r2SCAN+rVV10 gives SrScCuTe$_{3}$ [P2$_{1}$/m, monoclinic] a volume of 28.5 Å³/atom. DFT (PBEsol) predicts that Ti$_{2}$CuPd$_{5}$ [I4/mmm, tetragonal] (biaxially strained by -1.2% in the (001) plane) (remark: doubtful: two programs disagree under PBEsol) has a density of states within about 0.2 eV of the Fermi level of 1.062 states/eV per atom. HSE06+BSE gives Cs$_{2}$RbKCl$_{3}$F [Pm, monoclinic] a binding energy of the lowest direct exciton of 1.136 eV, an energy of the lowest bright exciton of 5.044 eV and a refractive index at 589 nm with excitons of 1.681. N12 gives NbIrCo$_{2}$ [P4/mmm, tetragonal] (biaxially strained by -0.8% in the (110) plane) a computed band gap of 0.00 eV. optB88-vdW gives Mo$_{4}$GaC$_{2}$As [P$\bar{6}$m2, hexagonal] a formation energy of -0.12 eV/atom. GW (G₀W₀@r2SCAN) predicts that MgZn$_{2}$S$_{3}$ [P$\bar{4}$m2, tetragonal] has a computed band gap of 3.98 eV. DFT (PBEsol) predicts that Y3InN [Pm-3m] has a density of 6.093 g/cm³, a mean distance to the nearest neighbour of 2.577 Å, a lattice constant a of 4.759 Å and a mean distance from Y to its 2 nearest neighbours of 2.380 Å. DFT (PBEsol) gives NbVO$_{5}$ [Pmn2$_{1}$, orthorhombic] (biaxially strained by +2.4% in the (001) plane, cell otherwise fixed) a lowest optical phonon at the zone centre (negative if imaginary) of -76.10 cm⁻¹, a mean electronic relative permittivity of 5.386 and a long-wavelength refractive index (mean over directions) of 2.321. HISS+SOC gives Sr$_{2}$NiAl [R3m, rhombohedral] a density of states within about 0.2 eV of the Fermi level of 0.689 states/eV per atom and a mean Fermi velocity of 4.657 10⁵ m/s. SG4 predicts that GaAl$_{5}$N$_{5}$As [R3, rhombohedral] has a mean electron effective mass of 0.22 m_e. HSE03 predicts that ordered Hf$_{0.5}$Ti$_{0.5}$Nb$_{4}$ [Cmmm, orthorhombic] (biaxially strained by +1.5% in the (010) plane) has a density of states within about 0.2 eV of the Fermi level of 1.247 states/eV per atom and a mean in-plane stress, positive in tension of 1.610 GPa. hybrid DFT (HSE06) predicts that ZnZrF$_{6}$ (zinc hexafluorozirconate) [R$\bar{3}$, rhombohedral] (under uniaxial strain of +1.6% in the [0001] direction, other dimensions fixed) has a computed band gap of 8.79 eV. DFT (r2SCAN) predicts that CdZn$_{5}$S$_{4}$Se$_{2}$ [P3m1, trigonal] (remark: without LO-TO splitting) has a highest zone-center phonon frequency of 340 cm-1. DFT (r2SCAN) gives SrCa$_{2}$Cd$_{3}$Se$_{6}$ [C2, monoclinic] a volume of 25.4 Å³/atom. hybrid DFT (HSE06) gives MoS$_{3}$ (molybdenum trisulphide) [P6$_{3}$, hexagonal] a computed smallest direct gap of 1.133 eV. PET-OMat-S (machine-learned potential) gives B$_{4}$P$_{3}$Sb [P3m1, trigonal] (+0.5% [1$\bar{1}$00] uniaxial strain) a volume of 13.4 Å³/atom. hybrid DFT (HSE06) predicts that ZnMoN$_{2}$ [P6$_{3}$/mmc, hexagonal] (biaxially strained by +1.5% in the (10$\bar{1}$0) plane, cell otherwise fixed) has a computed band gap of 0.78 eV. hybrid DFT (HSE06) gives ZrNiCu [I4mm] (on the lattice of TiNiCu) a computed band gap of 0.00 eV. optPBE-vdW predicts that PtPdPb [C2/m, monoclinic] has a formation energy of -0.12 eV/atom. PET-MAD-S 1.6+D3(BJ) (machine-learned potential) gives HfPtS$_{2}$Se$_{2}$ [Cm, monoclinic] (remark: without LO-TO splitting) a highest zone-center phonon frequency of 348 cm-1. SevenNet-l3i5 (machine-learned potential) predicts that K2TlAsI6 [R3] has a lowest optical phonon at the zone centre (negative if imaginary) of 20.13 cm⁻¹. DFT (r2SCAN) gives Mg$_{2}$CdZn$_{2}$Te$_{5}$ [R3m, rhombohedral] a hole mass (harmonic mean over directions) of 0.372 m_e. DFT (r2SCAN) predicts that Sc4La3BiO12 [P1] (-1% biaxial strain in the (001) plane) has a computed band gap of 3.85 eV. DFT (PBEsol) gives Y$_{2}$PtAl [Amm2, orthorhombic] a density of states within about 0.2 eV of the Fermi level of 0.941 states/eV per atom, a mean Fermi velocity of 2.365 10⁵ m/s, a shear modulus (Hill average) of 22.69 GPa, a Young's modulus (Hill average) of 62.41 GPa, a Drude plasma energy (mean over directions) of 2.637 eV and a resistivity times mean free path, ρλ (mean over directions) of 20.67 10⁻¹⁶ Ω m². DFT (r2SCAN) predicts that InGa2AlSb4 [Amm2] (-3% biaxial strain in the (100) plane, other dimensions held) (remark: without LO-TO splitting) has a highest zone-center phonon frequency of 337 cm-1. DFT (PBEsol) gives Sc$_{4}$HfZrN$_{4}$ [C2/m, monoclinic] a bulk modulus of 166 GPa. r2SCAN+D3(BJ) predicts that HfS$_{2}$ (hafnium disulphide) [R$\bar{3}$m, rhombohedral] (under 1.5 GPa pressure) (remark: without LO-TO splitting) has a highest zone-center phonon frequency of 348 cm-1. Measurements on HfS2 (P-3m1) at ambient pressure find a highest zone-centre phonon of 336 cm⁻¹ (single crystal, Raman scattering). r2SCAN+D3(BJ) gives C6H4ClNO2 [P1] (at 1 GPa) (remark: without LO-TO splitting) a highest zone-center phonon frequency of 3229 cm-1. vdW-DF2 predicts that fergusonite lutetium niobate (remark: doubtful: it includes the strain energy of another functional's geometry) has a formation energy of -3.41 eV/atom. PET-OMAD-S (machine-learned potential) gives CaMgAgGa [F$\bar{4}$3m, cubic] a formation energy of -0.30 eV/atom. hybrid DFT (HSE06) predicts that ScRuP [P$\bar{6}$2m, hexagonal] has a volume of 14.7 Å³/atom. DFT (PBEsol) predicts that Na2Rb2SSe [P4mm] (remark: doubtful; without LO-TO splitting) has a highest zone-center phonon frequency of 235 cm-1.